At the BLYP level, titanium dibromide in P-3m1 (remark: it relaxed far from the starting structure) shows a volume of 55 Å³/atom.
At the LAK level, spinel cadmium chromium selenide in Fd-3m shows a volume of 24 Å³/atom. Experimentally, it has a volume of 22.12 Å³/atom (diffraction).
According to optB86b-vdW, V2AlC MAX phase in P63/mmc has a volume of 12 Å³/atom.
According to optB86b-vdW, Li2EuGeS4 in I-42m has a volume of 20 Å³/atom.
According to DFT-LDA, thorium oxytelluride in P4/nmm has a volume of 21 Å³/atom. Measurements on ThOTe (P4/nmm) find a volume of 21.47 Å³/atom (diffraction).
According to optB86b-vdW, CsCl-type LuPd in Pm-3m has a volume of 20 Å³/atom. When LuPd (Pm-3m) is measured, the volume is 20.04 Å³/atom (diffraction).
At the vdW-DF2 level, rocksalt barium oxide in Fm-3m shows a volume of 23 Å³/atom.
According to vdW-DF2, Cs2In2(Te4O10)(TeO3)2 in P-1 has a volume of 20 Å³/atom. In the lab, it shows a volume of 17.95 Å³/atom (298 K, diffraction).
At the PBE0 level, monazite-type strontium selenate shows a volume of 15 Å³/atom. Measurements on it find a volume of 14.52 Å³/atom (diffraction).
According to rev-vdW-DF2, Rb2AgVS4 in Fddd has a volume of 27 Å³/atom. In the lab, Rb2AgVS4 (Fddd) shows a volume of 28.16 Å³/atom (diffraction).
According to SCAN, spinel ZnCr2S4 in Fd-3m has a volume of 18 Å³/atom. Experiment gives ZnCr2S4 (Fd-3m) a volume of 17.78 Å³/atom (diffraction).
At the revPBE level, ferrosilite (ferrous metasilicate) in Pbca shows a volume of 13 Å³/atom. As measured, FeSiO3 (Pbca) has a volume of 10.94 Å³/atom (297 K, diffraction).
At the HSE level, Zr5Sn3 in P6_3/mcm shows a volume of 23 Å³/atom.
At the GGA-PBE level, NaSc(SeO3)2 in Pnma shows a volume of 15 Å³/atom. Measurements on it find a volume of 14.24 Å³/atom (298 K, diffraction).
At the optB88-vdW level, RbFeMo2O8 in P-3m1 shows a volume of 17 Å³/atom.
According to r²SCAN, antifluorite lithium selenide in Fm-3m has a volume of 18 Å³/atom. In the lab, it shows a volume of 18.05 Å³/atom (diffraction).
According to vdW-DF3-opt2, BaCu2GeS4 in P3_121 has a volume of 22 Å³/atom. Experiment gives BaCu2GeS4 (P31) a volume of 21.65 Å³/atom (diffraction).
At the BEEF-vdW level, marcasite-type RuSb2 in Pnnm shows a volume of 22 Å³/atom. In experiments on RuSb2 (Pnnm), the volume is 21.05 Å³/atom (diffraction).
At the HSE level, Ba2YGaTe5 in Cmc2_1 shows a volume of 36 Å³/atom. Experimentally, it has a volume of 34.73 Å³/atom (153 K, diffraction).
At the PET-OMATPES (a learned potential that was trained on r²SCAN), at its own relaxed structure and not DFT's level, BaH2 in Pnma shows a volume of 18 Å³/atom. As measured, BaH2 (Pnma) has a volume of 18.54 Å³/atom (diffraction).
According to revTPSS, hexagonal praseodymium(III) oxide has a volume of 16 Å³/atom. In the lab, Pr2O3 (P321) shows a volume of 15.40 Å³/atom (diffraction).
At the r²SCAN+D4 level, LiCu3TiS4 in P-43m shows a volume of 18 Å³/atom.
At the vdW-DF2 level, Er2CdS4 in Fd-3m shows a volume of 27 Å³/atom. In experiments on it, the volume is 24.42 Å³/atom (diffraction).
According to revPBE, NaInSe2 in R-3m has a volume of 26 Å³/atom. In the lab, it shows a volume of 23.79 Å³/atom (diffraction).
According to GGA-PBEsol, orthorhombic palladium disulfide has a volume of 19 Å³/atom. Experiment gives PdS2 (Pbca) a volume of 18.99 Å³/atom (diffraction).
At the RPBE level, orthorhombic Ag8SiS6 (remark: it relaxed far from the starting structure) shows a volume of 22 Å³/atom. In the lab, Ag8SiS6 (Pna21) shows a volume of 19.59 Å³/atom (diffraction).
At the GGA-PBE level, tetragonal silver indium selenide shows a volume of 29 Å³/atom. In the lab, it shows a volume of 27.00 Å³/atom (diffraction).
At the GGA-PBE level, europium diselenide in I4/mcm shows a volume of 26 Å³/atom.
According to LAK, marcasite ruthenium diphosphide has a volume of 15 Å³/atom. Experimentally, it has a volume of 14.42 Å³/atom (diffraction).
At the r²SCAN-L level, gold monoselenide in C2/m shows a volume of 26 Å³/atom. As measured, it has a volume of 23.02 Å³/atom (diffraction).
According to optB88-vdW, CsCdInTe3 in C2/c has a volume of 41 Å³/atom. Measurements on it find a volume of 39.58 Å³/atom (293 K, diffraction).
At the GGA-PBEsol level, BaGa2Si2O8 in C2/c shows a volume of 15 Å³/atom. In experiments on it, the volume is 14.71 Å³/atom (diffraction).